DFT results

B2NP in P-4m2, no. 115 by DFT-PBEsol → formation energy -0.38 eV/atom
cristobalite-like germanium diselenide in I-42d, no. 122 by DFT (LDA) (remark: doubtful: it relaxed to a cell whose proportions differ from the given one's by over 8%) → mean electron effective mass 0.42 m_e
rock-salt zinc oxide in Fm-3m, no. 225, at 3 GPa by WC → hole mass (harmonic mean over directions) 0.755 m_e; vs lab value: ZnO (P63mc) at ambient pressure: hole mass 0.59 m_e (overall value)
α-boron in R-3m, no. 166, -2.4% biaxial strain in the (10-10) plane by DFT-PBEsol → volume 6.9 Å³/atom; vs lab value: unstrained B (R-3m): volume 7.32 Å³/atom (diffraction)